Ca3Sc2Si3O12 in Ia-3d
functional: DFT-HSE06
calculated VBM–CBM gap: 6.04 eV

hexagonal BBa3O3P in P6_3/mmc
functional: DFT-HSE06
calculated VBM–CBM gap: 2.27 eV

rhombohedral Ir2O9Sr3 in R-3c
functional: DFT-r2SCAN
calculated VBM–CBM gap: 1.05 eV

monoclinic C18GeSi17 in Pm
functional: HSE06+D3
calculated VBM–CBM gap: 3.03 eV

trigonal ScTe3 in P-3m1
functional: r²SCAN+D4
calculated VBM–CBM gap: 0.00 eV

fluorite-type F2Mg
functional: DFT-HSE06
calculated VBM–CBM gap: 8.78 eV
experiment: F2Mg (P42/mnm): band gap = 12.4 eV (reflectance)

Cs2KLuH6 in Fm-3m
functional: DFT-r2SCAN
calculated VBM–CBM gap: 3.42 eV

Li3CuGa4Si8O24 in P1
functional: an optimally tuned hybrid with spin-orbit coupling
calculated VBM–CBM gap: 5.54 eV

triclinic AsBC39Si39 in P1
functional: DD-r²SCANH with spin-orbit coupling
calculated VBM–CBM gap: 3.23 eV

KBa2PCl2 in P63/mmc
functional: DFT-HSE06
calculated VBM–CBM gap: 2.07 eV

monoclinic La23NaO48PV7 in Pm
functional: DFT-HSE06
calculated VBM–CBM gap: 2.57 eV

Na3ScF6 in Ia-3
functional: DFT-HSE06
calculated VBM–CBM gap: 8.99 eV